First-principles data

## NiCu2Ru [P4/mmm]
PBE results
ρ: 9.622 g cm⁻³
average nearest-neighbor distance ⟨dNN⟩: 2.538 Å
lattice parameter a: 3.589 Å
lattice parameter c: 3.843 Å
mean Ru-site bond distance (CN = 12): 2.599 Å

## SnPtSe4 [No. 164]
PBE+D3(BJ) results
ρ: 7.737 g cm⁻³
average nearest-neighbor distance ⟨dNN⟩: 2.631 Å
lattice parameter a: 3.812 Å
lattice parameter c: 10.74 Å
mean Sn-site bond distance (CN = 6): 2.726 Å

## Ga4AlN5 [No. 12]
PBE results
ρ: 6.576 g cm⁻³
average nearest-neighbor distance ⟨dNN⟩: 2.095 Å
lattice parameter a: 9.930 Å
b: 2.993 Å
lattice parameter c: 7.337 Å
∠(a, c) of the conventional cell: 119.5 °

## PbZrO3 [I4/m]
PBE results
ρ: 6.441 g cm⁻³
average nearest-neighbor distance ⟨dNN⟩: 2.032 Å
lattice parameter a: 13.39 Å
lattice parameter c: 3.984 Å
min. NN distance for Pb: 2.235 Å
experimental value: PbZrO3 (Pbam): density = 8.3 g/cm³

## TaNSe [No. 14]
r2SCAN results
ρ: 10.36 g cm⁻³
average nearest-neighbor distance ⟨dNN⟩: 2.257 Å
lattice parameter a: 5.543 Å
b: 5.731 Å
lattice parameter c: 5.589 Å
∠(a, c) of the conventional cell: 98.55 °

## TaNiAl2 [Fm-3m]
PBE results
ρ: 8.265 g cm⁻³
average nearest-neighbor distance ⟨dNN⟩: 2.676 Å
lattice parameter a: 6.179 Å
mean Ta-site bond distance (CN = 8): 2.676 Å

## BaPbMn2O6 [No. 187]
PBE results
ρ: 6.711 g cm⁻³
average nearest-neighbor distance ⟨dNN⟩: 2.101 Å
lattice parameter a: 5.654 Å
lattice parameter c: 4.920 Å
mean Pb-site bond distance (CN = 12): 2.938 Å

## SnGeSe2 [P4/mmm]
PBEsol results
ρ: 6.059 g cm⁻³
average nearest-neighbor distance ⟨dNN⟩: 2.881 Å
lattice parameter a: 4.075 Å
lattice parameter c: 5.766 Å
mean Se-site bond distance (CN = 6): 2.882 Å

## PbMgSSe [No. 186]
rev-vdW-DF2 results
ρ: 5.209 g cm⁻³
average nearest-neighbor distance ⟨dNN⟩: 2.608 Å
lattice parameter a: 4.052 Å
lattice parameter c: 15.36 Å
mean Mg-site bond distance (CN = 4): 2.513 Å

## HgPSe2 [No. 166]
PBE results
ρ: 7.232 g cm⁻³
average nearest-neighbor distance ⟨dNN⟩: 2.743 Å
lattice parameter a: 3.859 Å
lattice parameter c: 20.81 Å
mean P-site bond distance (CN = 6): 2.654 Å

## Mg4HgO5 [No. 166]
PBE results
ρ: 5.896 g cm⁻³
average nearest-neighbor distance ⟨dNN⟩: 2.165 Å
lattice parameter a: 3.079 Å
lattice parameter c: 38.89 Å
mean Hg-site bond distance (CN = 6): 2.451 Å

## La2O2Te [I4/mmm]
PBEsol results
ρ: 6.731 g cm⁻³
average nearest-neighbor distance ⟨dNN⟩: 2.598 Å
lattice parameter a: 4.082 Å
lattice parameter c: 12.96 Å
mean La-site bond distance (CN = 4): 2.363 Å
experimental value: a = 4.123, c = 13.096 Å (X-ray diffraction)

## AuIn4 [Ccce]
r2SCAN results
ρ: 8.763 g cm⁻³
average nearest-neighbor distance ⟨dNN⟩: 2.857 Å
lattice parameter a: 6.423 Å
b: 12.06 Å
lattice parameter c: 6.421 Å
mean In-site bond distance (CN = 4): 2.973 Å

## La2YLuO6 [No. 156], ordering with P3m1 symmetry, 30% of pairs unlike
PBE results
ρ: 7.100 g cm⁻³
average nearest-neighbor distance ⟨dNN⟩: 2.322 Å
lattice parameter a: 3.791 Å
lattice parameter c: 23.97 Å

## V2Hf2S7Se [No. 156]
PBE+D3(BJ) results
ρ: 5.454 g cm⁻³
average nearest-neighbor distance ⟨dNN⟩: 2.461 Å
lattice parameter a: 3.454 Å
lattice parameter c: 22.47 Å
mean Hf-site bond distance (CN = 6): 2.510 Å

## Mg2SnGeO6 [R3]
PBEsol results
ρ: 5.378 g cm⁻³
average nearest-neighbor distance ⟨dNN⟩: 1.955 Å
lattice parameter a: 5.132 Å
lattice parameter c: 13.64 Å
mean Mg-site bond distance (CN = 3): 2.028 Å

## LaInSc2O6 [R3]
PBEsol results
ρ: 5.191 g cm⁻³
average nearest-neighbor distance ⟨dNN⟩: 2.120 Å
lattice parameter a: 5.715 Å
lattice parameter c: 14.92 Å
mean In-site bond distance (CN = 6): 2.240 Å

## SnHfO4 [No. 113]
PBE results
ρ: 7.879 g cm⁻³
average nearest-neighbor distance ⟨dNN⟩: 2.090 Å
lattice parameter a: 4.845 Å
lattice parameter c: 6.485 Å
mean Hf-site bond distance (CN = 6): 2.095 Å

## NiAg [No. 221]
PBEsol results
ρ: 10.29 g cm⁻³
average nearest-neighbor distance ⟨dNN⟩: 2.595 Å
lattice parameter a: 2.996 Å
min. NN distance for Ag: 2.595 Å

## rutile hafnia [No. 136], Imma symmetry before relaxation
r2SCAN results
ρ: 9.398 g cm⁻³
average nearest-neighbor distance ⟨dNN⟩: 2.078 Å
lattice parameter a: 4.816 Å
lattice parameter c: 3.206 Å
min. NN distance for Hf: 2.078 Å
experimental value: HfO2 (phase not stated): density = 10.01 g/cm³

## Be [Fm-3m]
PBEsol results
ρ: 1.917 g cm⁻³
average nearest-neighbor distance ⟨dNN⟩: 2.227 Å
lattice parameter a: 3.149 Å
min. NN distance for Be: 2.227 Å
experimental value: Be (30-layer polytype, P63/mmc): density = 1.85 g/cm³ (polycrystal, grade O-30H)

## WNb3Se7Te [P3m1]
PBE+D3(BJ) results
ρ: 7.379 g cm⁻³
average nearest-neighbor distance ⟨dNN⟩: 2.596 Å
lattice parameter a: 3.405 Å
lattice parameter c: 25.62 Å
mean Nb-site bond distance (CN = 6): 2.620 Å

## TiWO5 [No. 107]
PBE results
ρ: 4.160 g cm⁻³
average nearest-neighbor distance ⟨dNN⟩: 1.861 Å
lattice parameter a: 5.175 Å
lattice parameter c: 9.290 Å
mean Ti-site bond distance (CN = 5): 1.899 Å

## Ru2Si [No. 62]
PBEsol results
ρ: 9.906 g cm⁻³
average nearest-neighbor distance ⟨dNN⟩: 2.437 Å
lattice parameter a: 5.234 Å
b: 3.992 Å
lattice parameter c: 7.389 Å
mean Ru-site bond distance (CN = 13): 2.689 Å
experimental value: density = 9.75 g/cm³ (orthorhombic)

## PbSnSe3 [R3m]
rev-vdW-DF2 results
ρ: 6.860 g cm⁻³
average nearest-neighbor distance ⟨dNN⟩: 2.815 Å
lattice parameter a: 4.038 Å
lattice parameter c: 28.94 Å
average Se-site bond length (first coordination sphere): 2.954 Å

## ScTiCN [No. 160]
PBE results
ρ: 4.528 g cm⁻³
average nearest-neighbor distance ⟨dNN⟩: 2.181 Å
lattice parameter a: 3.124 Å
lattice parameter c: 15.47 Å
mean Sc-site bond distance (CN = 6): 2.268 Å

## Ga2AlP2As [No. 156]
PBE results
ρ: 3.857 g cm⁻³
average nearest-neighbor distance ⟨dNN⟩: 2.401 Å
lattice parameter a: 3.949 Å
lattice parameter c: 9.669 Å
mean Ga-site bond distance (CN = 4): 2.428 Å

## C15 MgZn2, under biaxial strain of -2% in the (001) plane
r2SCAN results
ρ: 5.505 g cm⁻³
average nearest-neighbor distance ⟨dNN⟩: 2.668 Å
shortest Zn–X distance (X in the first shell): 2.520 Å
largest Zn–ligand distance in the first coordination shell: 2.563 Å
out-of-plane strain ε⊥ for the (001) orientation: 1.324 %
experimental value: unstrained MgZn2 (η', distorted Ni2In (B8_2) type, P21/m): density = 4.34 g/cm³ (density from lattice constants, precipitate in Al-Zn-Mg alloy, electron diffraction)

## Ta2Cr2TiC5 [No. 139]
r2SCAN results
ρ: 9.198 g cm⁻³
average nearest-neighbor distance ⟨dNN⟩: 2.099 Å
lattice parameter a: 3.087 Å
lattice parameter c: 21.74 Å
mean Cr-site bond distance (CN = 6): 2.170 Å

## Ta2MoOs [No. 225]
PBE results
ρ: 16.40 g cm⁻³
average nearest-neighbor distance ⟨dNN⟩: 2.772 Å
lattice parameter a: 6.403 Å
mean Mo-site bond distance (CN = 8): 2.772 Å

## Ca3AsBi [No. 221]
PBEsol results
ρ: 4.120 g cm⁻³
average nearest-neighbor distance ⟨dNN⟩: 2.957 Å
lattice parameter a: 5.461 Å
mean As-site bond distance (CN = 6): 2.731 Å

## SiMoTa2O8 [P-4m2]
PBE results
ρ: 8.102 g cm⁻³
average nearest-neighbor distance ⟨dNN⟩: 1.979 Å
lattice parameter a: 3.479 Å
lattice parameter c: 10.39 Å
mean Mo-site bond distance (CN = 4): 2.027 Å